DFT results

At the r2SCAN+D3(BJ) level, ZrPtS4 (space group P2/m) (+1% biaxial strain in the (100) plane) shows a d_max from Zr to its first coordination shell of 2.564 Å and a strain component in the direction normal to (100) of -0.846 %.
According to SevenNet-l3i5 (machine-learned potential), Ge2Sb2Se5 (space group Cm) (+1% strain applied along the [100] axis) has a V/N of 27 Å^3/atom.
At the r2SCAN+rVV10 level, Hf4Pt4TlInSb2 (space group I-4) shows a V/N of 21 Å^3/atom.
According to r²SCAN, Bi2InGaC2O2 (space group P3m1) (remark: doubtful) has an electron effective mass m* of 0.22 m_e.
At the PBEsol+DMFT level, BaYCrNiO5 (space group P4mm) shows a computed VBM–CBM gap of 0.0 eV.
At the PBEsol level, ordered Ta0.1Nb0.9 (space group P4/mmm) ((001) biaxial strain, ε∥ = +2%, ε⊥ = 0) (remark: doubtful: the k-mesh, or the interpolation on it, may be too coarse) shows a density of states within about 0.2 eV of the Fermi energy of 1.628 states/eV per atom.
According to HLE16, C10H12O8 (space group P-1) (under 4 GPa) (remark: doubtful) has a direction-averaged hole mass mh (harmonic mean) of 5.516 m_e.
According to PBEsol+SOC, intermetallic HoMg2 (space group Fd-3m) has a density of states within about 0.2 eV of the Fermi energy of 1.722 states/eV per atom, a maximum local spin moment of 3.342 μ_B and a max. abs. orbital moment on a single atom of 3.865 μ_B.
At the rVV10 level, C6H6IP (space group P21/m) shows a computed VBM–CBM gap of 2.5 eV.
At the PBEsol+SOC level, iridium copper nitride (IrCuN4) (space group Cmmm) shows a density of states within about 0.2 eV of the Fermi energy of 0.674 states/eV per atom.
At the LDA level, Hf4TiS4Se6 (space group P3m1) (remark: doubtful: it includes the strain energy of another functional's geometry) shows an E_form of -1.4 eV atom⁻¹.
According to DD-PBE0, AgAlO2 (space group Pna21) (+1% biaxial strain in the (001) plane) has a strong-absorption edge at α = 10 × 10⁴ cm⁻¹ of 5.323 eV, a R(589 nm) of 8.620 %, a real part of the complex refractive index at 589 nm of 1.831, an optical constant k at λ = 589 nm of 0.000, a real part of the complex refractive index at 193 nm of 2.086 and an optical constant k at λ = 193 nm of 0.370.
At the MS0 level, V15Fe (space group Cmmm) (at 8 GPa) shows a density of states within about 0.4 eV of the Fermi energy of 1.379 states/eV per atom.
According to PBEsol+SOC, intermetallic U4ReOsAl6 (space group P-3m1) (+3% strain applied along the [0001] axis) has a computed VBM–CBM gap of 0.0 eV.
At the optB86b-vdW level, SrBi4O6Br2 (space group I4/mmm) shows a density of states within about 0.4 eV of the Fermi energy of 0.164 states/eV per atom.
According to HSE06@PBE, calcium zinc oxide (CaZnO2) (space group Pmmn) (ε_biax = +2.4% in the (001) plane) has a computed VBM–CBM gap of 4.0 eV.
According to MACE-MPA-0 (machine-learned potential), strontium lanthanum tantalum oxide (Sr2LaTaO6) (space group C2/m) (ε_biax = -1% in the (001) plane) has a V/N of 15 Å^3/atom.
According to r2SCAN-L, Ag3GeS4 (space group Pmn21) (+2% strain along [001], no Poisson relaxation) has a computed VBM–CBM gap of 0.0 eV.
According to SevenNet-l3i5 (machine-learned potential), Cu7Al (space group I4/mmm) has a V/N of 12 Å^3/atom.
According to PET-OMat-S (machine-learned potential), In2Al3PAs4 (space group Imm2) has an E_form of -0.4 eV atom⁻¹.
According to LDA, AgYPo2 (space group Imma) has a density of states within about 0.4 eV of the Fermi energy of 0.255 states/eV per atom.
According to mBEEF, Al2PAs (space group R3m) (-0.8% biaxial strain in the (10-10) plane) has a computed Eg (direct) of 2.788 eV.
At the r²SCAN level, Pb2FeTaO6 (space group Pmm2) (+2% uniaxial strain along [001]) (remark: not the ground state) shows a maximum local spin moment of 4.112 μ_B. Measurements on unstrained Pb2FeTaO6 (alloy, R3m) find an ordered moment of 3.08 μB (for Fe, 10 K, neutron powder diffraction).
At the PBEsol level, lead cadmium selenide (Pb3Cd2Se5) (space group R-3m) (+2% strain along [11-20], no Poisson relaxation) shows a computed Eg (direct) of 0.385 eV.
According to HSE06, Cd5Be3S7Te (space group Cm) (-1% uniaxial strain along [010]) has a d_max from Be to its first coordination shell of 2.392 Å and a mean transverse strain ε_trans of 0.280 %.
At the PBE+U level, intermetallic Ho5Eu3Rh2Cd2 (space group F-43m) shows a unit-cell parameter a of 13.94 Å.
At the PBEsol level, Cs2NaSbBr6 (space group Fm-3m) shows an electron effective mass m* of 0.40 m_e.
According to HSE06+D3(BJ), C11H20N2O3 (space group P1) (under 2 GPa) (remark: doubtful) has a direction-averaged hole mass mh (harmonic mean) of 3.863 m_e.
According to r²SCAN, intermetallic Co2Ag3Cu3 (space group Amm2) (strained +4.5% in shear between [010] and [001]) has a density of states within about 0.2 eV of the Fermi energy of 0.423 states/eV per atom, an electron spin polarization in an energy window around EF of -34.85 %, a maximum local spin moment of 1.870 μ_B, a strain energy per atom of 6.802 meV/atom and a shear stress τ of 3.417 GPa.
At the PBE0 level, WCl3Br (space group C2/m) (under 0.5 GPa) shows a computed VBM–CBM gap of 1.8 eV.
At the PBEsol level, intermetallic Ti8CoPd3 (space group P4/mmm) (ε_biax = +1% in the (110) plane) shows a strain component in the direction normal to (110) of -0.926 %.
At the mBEEF level, HfPd2 (space group I4/mmm) shows a V/N of 16 Å^3/atom.